Computed values

ScYAl2O6 [I-42m]
functional: PBEsol+U
average electron effective mass: 1.02 mₑ

Al2GaMn2Ge [P4mm, #99], biaxial ε∥ = -0.8%, (001) plane
functional: MACE-MPA-0 (machine-learned potential)
volume: 15 A^3/atom

ordered Ga0.5Al1.5NP [Pm, #6]
functional: GW (G0W0 from PBE)
theoretical Eg: 1.6 eV

Co2BeSi [Fm-3m, #225], at the lattice parameters of MnCo2Si
functional: r²SCAN
density of states within about 0.2 eV of the Fermi energy: 0.491 states/eV per atom
mean carrier speed at the Fermi energy: 3.537 10⁵ m/s
spin polarization near EF: 61.75 %
highest spin magnetic moment among all atomic sites: 0.298 Bohr magnetons

ordered SnSe0.5Te0.5, two-dimensional crystal
functional: r²SCAN
remark: doubtful: the k-points may have missed a band edge, or a crossing of bands
harmonic mean of the directional hole effective masses: 0.088 mₑ

fluorite CeO2
functional: PBEsol
remark: doubtful
average electron effective mass: 3.15 mₑ

SrMn2O3 [Cmmm]
functional: CHGNet 0.3.0 (machine-learned potential)
remark: without LO-TO splitting
maximum zone-center phonon frequency (no LO-TO splitting): 474 cm-1

Ta2NS [Amm2, #38], +2.4% [010] uniaxial strain
functional: PET-OMAD-S (machine-learned potential)
volume: 14 A^3/atom

Hf3Si3N8 [Imm2, #44]
functional: r²SCAN
longest Hf bond length in the first coordination shell: 2.218 Å

Ti2ThO6 [C2/m, #12], +3% [001] uniaxial strain
functional: r²SCAN
longest Th bond length in the first coordination shell: 2.405 Å
mean transverse normal strain: -0.657 %

AlSc2N3 [Immm, #71]
functional: PBE
unit cell dimension a: 3.085 Å
lattice constant b: 4.466 Å
unit cell dimension c: 9.237 Å
D_calc: 4.147 g/cm^3
mean distance to the closest neighbouring atom: 2.141 Å

Al3PAs2 [I-4m2, #119]
functional: r²SCAN
remark: doubtful
average electron effective mass: 0.32 mₑ

nantokite (CuCl), -1% [001] uniaxial strain
functional: GFN1-xTB (tight binding)
wavenumber of the lowest-lying optical phonon at the Brillouin zone centre (negative if imaginary): 216.1 cm-1

GaNb3 [Pm-3m, #221]
functional: PET-OMAD-S (machine-learned potential)
formation enthalpy: -0.1 eV per atom

La2YLuO6 [P3m1], -2.25% biaxial strain in the (0001) plane, other dimensions held
functional: PBEsol
strain energy: 18.66 meV per atom
mean in-plane stress (negative in compression): -9.473 GPa

Cs2CuAlBr6 [P4/mmm]
functional: PBE
formation enthalpy: -1.2 eV per atom

ordered Ge0.5Sn0.5S2, two-dimensional crystal, at the lattice parameters of GeSnSe4
functional: HSE06+D3(BJ)
electron affinity: 5.5 eV

ordered Sn0.5Ge0.5Sb2Se4 [Cm, #8]
functional: PET-OMAD-S (machine-learned potential)
volume: 27 A^3/atom

zinc-blende ZnTe, -1.6% [001] uniaxial strain
functional: PBE0
theoretical smallest direct gap: 2.461 eV
measured: unstrained ZnTe (cubic, F-43m): band gap = 2.26 eV (300 K)

Co2NbP [I4_1/amd, #141]
functional: PBE
highest spin magnetic moment among all atomic sites: 1.040 Bohr magnetons

ordered Ga0.5Al1.5O3 [R3, #146]
functional: PBE
harmonic mean of the directional hole effective masses: 1.826 mₑ

NiSi2 [Fm-3m, #225]
functional: WC
volume: 13 A^3/atom
measured: volume = 13.17 Å³/atom (diffraction)

CdHgSTe [R3m], -1.5% biaxial strain in the (0001) plane
functional: PET-OMAD-S (machine-learned potential)
volume: 29 A^3/atom

RuScGe [P-62m, #189], biaxial ε∥ = -1.2%, (0001) plane
functional: LDA
theoretical Eg: 0.0 eV

WMo [R-3m]
functional: PBEsol
volume: 16 A^3/atom

Sn4CuAu3 [P-3m1, #164]
functional: r²SCAN
volume: 22 A^3/atom

BiPb [P4/mmm, #123], biaxial ε∥ = -1%, (110) plane
functional: PBEsol
remark: doubtful
strain energy: 0.733 meV per atom

PbSe, two-dimensional crystal, biaxially strained in plane by +2%
functional: PBEsol
average electron effective mass: 0.12 mₑ

ZnCs3Cl5 [I4/mcm, #140], +3% [110] uniaxial strain
functional: MACE-MPA-0+D3(BJ) (machine-learned potential)
volume: 35 A^3/atom
measured: unstrained ZnCs3Cl5 (I4/mcm): volume = 34.39 Å³/atom (292 K, diffraction)

Ru2B3 [P6_3/mmc, #194], (10-10) biaxial strain, ε∥ = +2%, ε⊥ = 0
functional: LDA
density of states within about 0.2 eV of the Fermi energy: 0.221 states/eV per atom
strain energy: 18.48 meV per atom
mean in-plane stress (negative in compression): 15.77 GPa

ordered Ga0.5Al0.5As [P3m1, #156]
functional: GFN1-xTB (tight binding)
remark: without LO-TO splitting
maximum zone-center phonon frequency (no LO-TO splitting): 349 cm-1

Na2NiCoAs2 [P-4m2], -0.75% biaxial strain in the (110) plane
functional: PBE
volume: 18 A^3/atom